DFT results

- tetragonal LiHg2AlSe4 (I-4), ε_biax = +2% in the (110) plane: TASK calculated band gap 1.92 eV
- tetragonal Ta3IrNi2 (P4/mmm): hybrid DFT (HSE06) calculated band gap 0.00 eV
- hexagonal KBC (P63/mmc): WC (remark: doubtful: the gap is so narrow that the bands may be crossed or inverted) calculated band gap 0.06 eV
- hexagonal W6GeSi2 (P-62m), lattice fixed to that of Ti6GeSi2: DFT (PBEsol) calculated band gap 0.00 eV
- tetragonal CaMgZn2Ga (I-4m2): DFT (PBEsol) calculated band gap 0.00 eV
- cubic Fr2TlGaCl6 (Fm-3m), lattice fixed to that of Fr2TlInCl6: PBE0-1/3 calculated band gap 5.19 eV
- tetragonal CuHg2InSe4 (I-4), ε_biax = +0.5% in the (001) plane: HISS calculated band gap 0.71 eV
- rhombohedral GeC (R-3m), ε_biax = -1.5% in the (10-10) plane: DFT (PBEsol) calculated band gap 0.36 eV
- AuIn3 (Pmm2): HSE12s calculated band gap 0.00 eV
- tetragonal Pt2Ni2AgIrAl6 (I4mm): HISS+SOC calculated band gap 0.00 eV
- trigonal ZrTaSnS6 (P3m1), pressurized to 1 GPa: rVV10 calculated band gap 0.00 eV
- orthorhombic ordered Cd0.75Hg0.25S0.75Te0.25 (Pmm2): evGW0@r²SCAN calculated band gap 0.95 eV
- TaCuGeSi (P4/nmm): DFT (PBEsol) calculated band gap 0.00 eV
- rhombohedral Mg3Al2O6 (R3m): hybrid DFT (HSE06) calculated band gap 5.42 eV
- tetragonal MgAg2SiTe4 (I-4): AM05 calculated band gap 0.87 eV
- inverse spinel Cd2SnO4 (Imma): rev-vdW-DF2 (remark: doubtful: the gap is so narrow that the bands may be crossed or inverted) calculated band gap 0.03 eV
- monoclinic Ca2N2F (C2/c), ε_biax = -1% in the (001) plane: DFT (r2SCAN) calculated band gap 0.00 eV
- trigonal TiTaSnSe6 (P3m1), lattice fixed to that of HfTaSnSe6: HSE06+D3(BJ) calculated band gap 0.00 eV
- monoclinic Li2AlIrO4 (P2/m), ε_biax = +1% in the (100) plane: DSH calculated band gap 4.93 eV
- orthorhombic As2Se3 (Pnma): mBEEF calculated band gap 0.78 eV [experiment: As2Se3 (amorphous): optical gap = 1.8 eV (bulk glass)]
- rhombohedral LaScO3 (R-3), lattice fixed to that of LaLuO3: DFT (PBEsol) calculated band gap 3.87 eV [experiment: unstrained LaScO3 (Pnma): band gap = 6.0 eV (onset of optical conductivity)]
- tetragonal Ba2Ca2As2O (I4/mmm): DFT (r2SCAN) calculated band gap 0.84 eV
- rhombohedral LaAlO3 (R-3c), ε_biax = +1.6% in the (10-10) plane: hybrid DFT (HSE06) calculated band gap 5.13 eV [experiment: unstrained LaAlO3 (R-3c): band gap = 5.6 eV (single crystal, optical measurement)]
- Sr2Ca2Cd2P2BiSb (Cm), on the lattice of Sr2Ca2Mg2P2BiSb: CAM-B3LYP+SOC calculated band gap 3.05 eV
- monoclinic In6S2Se2Te5 (C2/m): MGGAC (remark: doubtful: so small a gap may close between the k-points) calculated band gap 0.09 eV
- trigonal ordered GaP0.5Sb0.5 (P3m1): HISS (remark: doubtful) calculated band gap 0.24 eV
- SrMgAgBi (F-43m): hybrid DFT (HSE06) (remark: doubtful) calculated band gap 0.38 eV
- tetragonal TaVAl2 (P4/mmm): DFT (r2SCAN) calculated band gap 0.00 eV
- orthorhombic Na2LiTlI4 (Cmmm), ε_biax = +0.5% in the (010) plane: DFT (r2SCAN) calculated band gap 3.27 eV
- tetragonal TlNbO3 (P4mm): TASK (remark: doubtful: the result may owe much to the strain of another method's geometry) calculated band gap 2.66 eV
- stannite Cu2ZnGeSe4, -1.2% strain applied along the [100] axis: DFT-LDA calculated band gap 0.00 eV [experiment: unstrained Cu2ZnGeSe4 (I-4): band gap = 1.38 eV (powder, diffuse reflectance)]
- trigonal TaWN2 (P31m): HISS calculated band gap 0.00 eV